Within r2SCAN, fresnoite (Ba2TiSi2O8) is found to have a unit cell dimension a of 8.554 Å, a cell parameter along the c axis of 5.215 Å, a D_calc of 4.410 g/cm³, a mean nearest-neighbour (NN) spacing of 1.790 Å, a minimum distance from Ti to its nearest neighbors of 1.699 Å and a d_max from Ti to its first coordination shell of 1.699 Å. Experiment gives it a = 8.52, c = 5.21 Å (fresnoite, single crystal, X-ray diffraction) and a density of 4.446 g/cm³ (fresnoite, tetragonal, single crystal).

Ag2 Cu1 Sn1 (P3m1, No. 156) (under an applied pressure of 7.5 GPa) was studied in r2SCAN, where its unit cell dimension a equals 2.987 Å, its cell parameter along the c axis equals 8.713 Å, its D_calc equals 9.815 g/cm³, its mean nearest-neighbour (NN) spacing equals 2.692 Å, its minimum distance from Ag to its nearest neighbors equals 2.623 Å and its d_max from Ag to its first coordination shell equals 2.987 Å.

Within PBE, ordered Hf0.5Zr0.5O2 (P-4m2, No. 115) is found to have a unit cell dimension a of 3.605 Å, a cell parameter along the c axis of 5.255 Å, a D_calc of 8.112 g/cm³ and a mean nearest-neighbour (NN) spacing of 2.072 Å.

Within PBE, Ir2ZnB2 (I4/mmm) (-1.2% biaxial strain in the (001) plane) is found to have a unit cell dimension a of 2.953 Å, a cell parameter along the c axis of 12.89 Å, a D_calc of 13.93 g/cm³, a mean nearest-neighbour (NN) spacing of 2.229 Å, a minimum distance from Ir to its nearest neighbors of 2.151 Å and a d_max from Ir to its first coordination shell of 2.151 Å. When unstrained Ir2ZnB2 (I4/mmm) is measured, a = 2.963, c = 12.621 Å (diffraction).

ordered Sn0.25Ge0.75 (P3m1, No. 156) ((0001) plane strained biaxially by -0.8%) was studied in PBEsol, where its unit cell dimension a equals 4.121 Å, its cell parameter along the c axis equals 6.896 Å, its D_calc equals 5.511 g/cm³, its mean nearest-neighbour (NN) spacing equals 2.505 Å, its minimum distance from Sn to its nearest neighbors equals 2.579 Å and its d_max from Sn to its first coordination shell equals 2.648 Å.

N3 Nb1 Ti2 (Immm, No. 71) ((001) plane strained biaxially by +2.25%) was studied in r2SCAN, where its unit cell dimension a equals 3.097 Å, its lattice constant b equals 4.400 Å, its cell parameter along the c axis equals 9.015 Å, its D_calc equals 6.236 g/cm³, its mean nearest-neighbour (NN) spacing equals 2.139 Å and its minimum distance from Nb to its nearest neighbors equals 2.200 Å.

Within PBEsol, Co6 Ta1 W1 (P-6m2, No. 187) is found to have a unit cell dimension a of 5.071 Å, a cell parameter along the c axis of 4.069 Å, a D_calc of 13.16 g/cm³, a mean nearest-neighbour (NN) spacing of 2.455 Å, a minimum distance from Co to its nearest neighbors of 2.404 Å and a d_max from Co to its first coordination shell of 2.667 Å.

sinoite (Si2N2O) (uniaxial [010] strain of +3%) was studied in PBE, where its unit cell dimension a equals 8.893 Å, its lattice constant b equals 5.714 Å, its cell parameter along the c axis equals 4.881 Å, its D_calc equals 2.683 g/cm³, its mean nearest-neighbour (NN) spacing equals 1.677 Å and its minimum distance from Si to its nearest neighbors equals 1.638 Å. Measurements on Si2N2O (Cmc21) find a = 8.872, b = 5.492, c = 4.849 Å (diffraction, on the paper's own axes). Measurements on unstrained Si2N2O (sinoite, Cmc21) find a density of 2.84 g/cm³ (calculated density).

Ge1 Ni1 Pt1 Si1 (Pmn21, No. 31) was studied in PBEsol, where its unit cell dimension a equals 3.509 Å, its lattice constant b equals 5.509 Å, its cell parameter along the c axis equals 5.830 Å, its D_calc equals 10.45 g/cm³, its mean nearest-neighbour (NN) spacing equals 2.399 Å and its minimum distance from Ni to its nearest neighbors equals 2.370 Å.

Within PBE+D3(BJ), In8Te3Se3S2 (P3m1) is found to have a unit cell dimension a of 4.109 Å, a cell parameter along the c axis of 33.68 Å, a D_calc of 5.403 g/cm³, a mean nearest-neighbour (NN) spacing of 2.701 Å, a minimum distance from S to its nearest neighbors of 2.590 Å and a d_max from S to its first coordination shell of 2.595 Å.

GaAl2BN4 (P3m1) was studied in rev-vdW-DF2, where its unit cell dimension a equals 3.037 Å, its cell parameter along the c axis equals 14.09 Å, its D_calc equals 2.812 g/cm³ and its mean nearest-neighbour (NN) spacing equals 1.753 Å.

An ultrathin sheet of Se8 Ti1 W1 Zr2 was studied in PBEsol, where its unit cell dimension a equals 6.119 Å, its lattice constant b equals 7.077 Å, its mean nearest-neighbour (NN) spacing equals 2.572 Å and its geometric thickness (center to center of the outermost atoms) equals 3.309 Å.

Ba2 O6 Pb1 Sn1 (Fm-3m, No. 225) (under an applied pressure of 6 GPa) was studied in PBEsol, where its unit cell dimension a equals 8.288 Å, its D_calc equals 8.128 g/cm³, its mean nearest-neighbour (NN) spacing equals 2.217 Å and its mean distance between the lead site and the 6 closest atoms equals 2.116 Å.

Within r2SCAN, Ba2 Fe1 Nb1 O6 (P4/mmm, No. 123) (under an applied pressure of 7.5 GPa) is found to have a unit cell dimension a of 3.985 Å, a cell parameter along the c axis of 8.102 Å, a D_calc of 6.704 g/cm³, a mean nearest-neighbour (NN) spacing of 2.125 Å and a mean distance between the iron site and the 6 closest atoms of 2.030 Å.

CdI2-type PtO2 ((0001) plane strained biaxially by +1.2%) was studied in PBE+D3(BJ), where its unit cell dimension a equals 3.184 Å, its cell parameter along the c axis equals 4.085 Å, its D_calc equals 10.51 g/cm³, its mean nearest-neighbour (NN) spacing equals 2.053 Å, its minimum distance from O to its nearest neighbors equals 2.053 Å and its d_max from O to its first coordination shell equals 2.053 Å. In experiments on unstrained PtO2 (P-3m1), the density is 10.2 g/cm³. In experiments on unstrained PtO2 (α, CdI2 type, P-3m1), a = 3.1, c = 4.161 Å (powder X-ray diffraction).

F6 Sn2 Zn1 (Immm, No. 71) was studied in rev-vdW-DF2, where its unit cell dimension a equals 4.135 Å, its lattice constant b equals 5.354 Å, its cell parameter along the c axis equals 12.21 Å, its D_calc equals 5.122 g/cm³ and its mean nearest-neighbour (NN) spacing equals 2.157 Å.

Sn3Si3C4Ge2 (P3m1) was studied in rev-vdW-DF2, where its unit cell dimension a equals 3.354 Å, its cell parameter along the c axis equals 20.73 Å, its D_calc equals 5.212 g/cm³, its mean nearest-neighbour (NN) spacing equals 2.085 Å, its minimum distance from C to its nearest neighbors equals 1.794 Å and its d_max from C to its first coordination shell equals 2.097 Å.

Within PBEsol, ZrBeSi (P63/mmc) (-3% biaxial strain in the (11-20) plane) is found to have a unit cell dimension a of 3.642 Å, a cell parameter along the c axis of 6.938 Å, a D_calc of 5.237 g/cm³, a mean nearest-neighbour (NN) spacing of 2.299 Å, a minimum distance from Zr to its nearest neighbors of 2.686 Å and a d_max from Zr to its first coordination shell of 2.772 Å. When unstrained ZrBeSi (filled NiAs type, P63/mmc) is measured, a = 3.71, c = 7.19 Å (X-ray diffraction) and the density is 4.95 g/cm³ (X-ray diffraction).

Pt1 S4 Zr1 (C2/m, No. 12) was studied in rVV10, where its unit cell dimension a equals 12.82 Å, its lattice constant b equals 3.654 Å, its cell parameter along the c axis equals 6.033 Å, its D_calc equals 5.356 g/cm³, its mean nearest-neighbour (NN) spacing equals 2.487 Å and its conventional unit-cell parameter β equals 114.6 degrees.

Mn3 Pt8 Si4 Tm1 (R3m, No. 160) was studied in PBE, where its unit cell dimension a equals 4.339 Å and its cell parameter along the c axis equals 45.51 Å.

Within PBEsol, I1 Sb1 Zn2 (P-6m2, No. 187) (under an applied pressure of 0.5 GPa) is found to have a unit cell dimension a of 4.028 Å, a cell parameter along the c axis of 6.871 Å, a D_calc of 6.527 g/cm³ and a mean nearest-neighbour (NN) spacing of 2.817 Å.

S2 Se5 Te1 Ti3 W1 (P3m1, No. 156) was studied in rVV10, where its unit cell dimension a equals 3.465 Å, its cell parameter along the c axis equals 25.83 Å, its D_calc equals 5.651 g/cm³, its mean nearest-neighbour (NN) spacing equals 2.563 Å, its minimum distance from Ti to its nearest neighbors equals 2.406 Å and its d_max from Ti to its first coordination shell equals 2.589 Å.

Within r2SCAN, cubic ZrO2 is found to have a unit cell dimension a of 5.089 Å, a D_calc of 6.209 g/cm³ and a mean nearest-neighbour (NN) spacing of 2.204 Å. Measurements on ZrO2 (Fm-3m) find a = 5.12 Å (cubic fluorite, value depends on stabiliser content) and a density of 5.89 g/cm³ (cubic, single crystal).

delta1-MoN ((0001) plane strained biaxially by +1.6%) was studied in r2SCAN, where its unit cell dimension a equals 2.907 Å, its cell parameter along the c axis equals 2.813 Å, its D_calc equals 8.866 g/cm³, its mean nearest-neighbour (NN) spacing equals 2.190 Å, its minimum distance from N to its nearest neighbors equals 2.190 Å and its d_max from N to its first coordination shell equals 2.190 Å. As measured, unstrained MoN (Bh, P-6m2) has a = 2.87, c = 2.81 Å. As measured, unstrained MoN (hexagonal) has a density of 9.2 g/cm³ (298 K).